4Hb-tantalum disulphide (P63/mmc) (-0.75% (11-20) biaxial strain) was studied in r²SCAN+D3(BJ), where its mean atomic volume equals 18.9 Å3/atom. When unstrained TaS2 (Fmm2) is measured, the volume is 35.06 Å³/atom (diffraction).